DFT results

compound & symmetry & measured & method & result \\
\hline
Rb2Te2 & I4/mmm & - & HSE & calculated least direct gap 1.61 eV \\
Rb2LiAlF6 & R-3m & - & r2SCAN0 & calculated least direct gap 11.30 eV; density 4.00 g/cm³; energy above competing phases -20 meV/atom \\
chalcopyrite ZnGeAs2 & I-42d & band gap 1.15 eV (chalcopyrite, 300 K) & HSE & calculated least direct gap 1.12 eV \\
KBeH3 & Immm & - & r²SCAN & density 0.87 g/cm³; energy above competing phases 61 meV/atom; cohesive energy 2.59 eV/atom \\
SrMnP2 & P2_1/m & - & r²SCAN & largest atomic moment 3.70 μB; magnetisation 0.00 T; lead of parallel spins over the best other order -527.7 meV per magnetic atom \\
CaPd2H2 & P-3m1 & - & r²SCAN & volume 12.5 Å³/atom \\
CoAl3O6 & R-3 & - & r2SCAN+U & shear modulus 163 GPa; Young's modulus 404 GPa \\
YbBi2O4I & P4/mmm & saturation moment per atom 0.225 μB (tetragonal P4/mmm, powder, in a saturating field, 0.4 K, isothermal magnetization up to 70 kOe) & r²SCAN & magnetic moment 0.00 μB/atom \\
palmierite-type Ba3Nb2O8 & R-3m & - & r2SCANh & calculated band gap 6.08 eV \\
LaRuRhP2 & P4/nmm & - & r²SCAN & bulk modulus 120 GPa \\
CaAl2Si2 & P-3m1 & - & HSE & density 2.36 g/cm³; energy above competing phases -91 meV/atom \\
potassium metatantalate & Pm-3m & formation enthalpy -1408 kJ/mol, or -2.919 eV/atom (perovskite, powder, calorimetry) & r²SCAN & formation energy -2.92 eV/atom \\
LiLa2ReO6 & P2_1/c & - & r²SCAN & spin polarisation of a current along its best direction 0.0 %; largest altermagnetic splitting 0.00 eV; mean altermagnetic splitting 0.000 eV; lead of the best altermagnetic order over the best other -10.2 meV per magnetic atom \\
Mg2CrNbO6 & R3 & - & r2SCAN+rVV10 & magnetic moment 0.00 μB/atom \\
rock-salt LuTe & Fm-3m & - & r2SCAN+rVV10 & density 9.35 g/cm³; cohesive energy 4.81 eV/atom; states at Fermi level 0.528 per eV per atom \\
Na4LiAlO4 & C2/c & - & GGA-PBE & formation energy -1.83 eV/atom \\